formula & symmetry & case & theory & remark & volume [Å³/atom] & experimental value \\
\hline
InAlP2 & P-4m2 & - & LDA & - & 22.3 & - \\
Cu$_{2}$AlSi$_{2}$ & P$\bar{3}$m1 & - & HISS & - & 14.7 & - \\
Nb$_{2}$Zn & I4/mmm & - & PBEsol & - & 16.4 & - \\
Rb$_{2}$CrBr$_{4}$ & I4/mmm & - & r2SCAN & - & 34.0 & - \\
La2AsTe & R-3m & +1% biaxial strain in the (11-20) plane & HSE06 & - & 31.9 & - \\
LaPdInGa$_{2}$ & F222 & - & HSE06 & - & 21.1 & - \\
Al$_{3}$AsSb$_{2}$ & I$\bar{4}$m2 & - & optB86b-vdW & - & 27.5 & - \\
SiTe & F-43m & - & r²SCAN+rVV10 & - & 34.2 & - \\
B$_{3}$GaN$_{4}$ & P3m1 & - & LDA & - & 7.0 & - \\
Na2Ni3Se4 & Fmmm & - & HSE06 & - & 20.7 & - \\
Mn3AuN & P-4m2 & - & SevenNet-0 (machine-learned potential) & doubtful & 12.3 & - \\
CaClI & C2/m & under an applied pressure of 1 GPa & rVV10 & - & 32.4 & - \\
L21 TiNi$_{2}$Ga & - & - & r2SCAN & - & 12.4 & volume = 12.71 Å³/atom (diffraction) \\
KBa$_{2}$ReO$_{6}$ & Fm$\bar{3}$m & - & vdW-DF3-opt2 & - & 16.0 & - \\
Ba2STe & P4/mmm & - & r2SCAN & - & 38.9 & - \\
In$_{2}$Al$_{2}$N$_{3}$As & Pm & -3% (001) biaxial strain & HSE06 & - & 14.7 & - \\